Calculated properties

| compound | space group | case | method | remark | result | observed |
|---|---|---|---|---|---|---|
| CdSe | R-3m, rhombohedral | - | BEEF-vdW | doubtful: it relaxed to a cell whose proportions differ from the given one's by over 8% | volume 37.9 Å³/atom | CdSe (P63mc): volume = 28.05 Å³/atom (diffraction) |
| CuSn | P21/m | - | HSE06 | - | density of states within about 0.2 eV of the Fermi level 0.289 states/eV per atom; mean Fermi velocity 12.16 10⁵ m/s | - |
| Au2CdGeTe4 | I-42m, tetragonal | - | PBEsol | - | lowest optical phonon at the zone centre (negative if imaginary) 18.94 cm⁻¹ | - |
| RuTeF | P3m1, trigonal | - | LDA (VWN) | - | density of states within about 0.2 eV of the Fermi level 0.872 states/eV per atom; mean Fermi velocity 1.653 10⁵ m/s; spin polarisation near the Fermi level -67.08 %; largest spin moment on one atom 0.802 μB | - |
| Pb3MgS4 | Amm2, orthorhombic | - | LDA | - | mean electron effective mass 0.16 m_e | - |
| BaSrCu2Si2 | P-3m1, trigonal | - | HSE06 | - | computed band gap 0.00 eV | - |
| zinc-blende AlP | F-43m | +1.2% uniaxial strain along [111] | LDA | - | static dielectric constant 10.5 | unstrained AlP (F-43m): static permittivity = 9.8 (compilation) |
| AgCu5 | Cmmm, orthorhombic | - | r2SCAN | without LO-TO splitting | highest zone-center phonon frequency 232 cm-1 | - |
| Ga3AlSbP3 | Pm, monoclinic | - | r2SCAN | - | mean distance from Ga to its 4 nearest neighbours 2.447 Å | - |
| TaW3Mo4 | Pmmm, orthorhombic | +0.75% biaxial strain in the (100) plane | PET-OMat-S (machine-learned potential) | without LO-TO splitting | highest zone-center phonon frequency 249 cm-1 | - |
| YZn2Ga | Amm2, orthorhombic | - | r2SCAN | - | density of states within about 0.2 eV of the Fermi level 0.314 states/eV per atom | - |
| BaTeF6 | Fm-3m, cubic | - | HSE06 | - | volume 25.3 Å³/atom | BaTeF6 (Fdd2): volume = 16.11 Å³/atom (diffraction) |
| CaIrO3-type MgGeO3 | - | +1.5% uniaxial strain along [010] | HSE06 | - | computed smallest direct gap 4.660 eV | unstrained MgGeO3 (Pbca): optical gap = 5.68 eV (polycrystal, 295 K, diffuse reflectance) |
| Ga2AlTe3 | C2/m, monoclinic | +1.2% uniaxial strain along [010] | PET-OMat-S+D3(BJ) (machine-learned potential) | - | lowest optical phonon at the zone centre (negative if imaginary) 38.14 cm⁻¹ | - |
| NaCdPSe4 | I-4 | on the lattice of NaCdPS4 | DSH | - | computed smallest direct gap 3.633 eV | - |
| Al4AsSbBi2 | P2/m, monoclinic | at 0.5 GPa | PBEsol | - | lattice constant a 6.790 Å; lattice constant b 3.886 Å; lattice constant c 7.266 Å; density 6.572 g/cm³; mean distance to the nearest neighbour 2.749 Å; shortest distance from Al to its first shell of neighbours 2.654 Å | - |